Simulation summary

Compound  Space group  Case  Functional  Remark  Result  expt.
double perovskite Ca$_{3}$WO$_{6}$  -  -  SCAN  -  enthalpy of formation -3.06 eV per atom  formation enthalpy -2930.5 kJ/mol, or -3.0372 eV/atom (298 K)
Zn3P2S8  P-4n2  -  r2SCAN0  -  atomic volume 21.4 Å³ per atom  volume 21.31 Å³/atom (diffraction)
PbF$_{2}$  Fm$\bar{3}$m  -  HSE06+D3  -  Debye temperature 231 K  Debye temperature 221.2 K (fluorite, single crystal, 300 K, from elastic constants, from Hill average velocities, ultrasonic pulse)
orthorhombic Ag$_{8}$SiS$_{6}$  -  -  LDA  it relaxed far from the starting structure  atomic volume 18.1 Å³ per atom  volume 19.59 Å³/atom (diffraction)
Ti$_{2}$SnC MAX phase  -  -  r²SCAN  -  compression modulus 144 GPa  bulk modulus 152 GPa (MAX phase)
Nd4InSbS9  P43212  -  HSE06+D3  -  a 9.988 Å; c lattice constant 27.586 Å  a = 10.072, c = 27.829 Å (293 K, diffraction)
K3SmAs2S8  C2/c  geometry: r2SCAN-rVV10  PBE0  4f levels left out  theoretical direct band gap 3.62 eV  band gap 2.2 eV (UV/vis/NIR spectroscopy)
Ce$_{6}$Si$_{4}$S$_{17}$  P$\bar{1}$  -  LDA  -  a 8.694 Å; b lattice parameter 9.745 Å; c lattice constant 13.976 Å; lattice angle α 81.91 degrees; β 86.91 degrees; unit cell angle ∠(a, b) 89.65 degrees  -
α-FeP4  P21/c  -  B3LYP  -  atomic volume 15.1 Å³ per atom  FeP4 (C2221): volume 14.13 Å³/atom (diffraction)
SrBi$_{2}$O$_{6}$  P$\bar{3}$1m  -  optB86b-vdW  -  atomic volume 16.2 Å³ per atom  volume 15.77 Å³/atom (diffraction)
GdAlO3 perovskite  Pnma  -  revPBE  -  elastic stiffness coefficient c$_{33}$ 338 GPa; elastic stiffness coefficient c$_{44}$ 124 GPa; elastic stiffness coefficient c$_{66}$ 140 GPa  -
α-SrSiO3  C2/c  -  HSE06  -  theoretical direct band gap 6.47 eV  -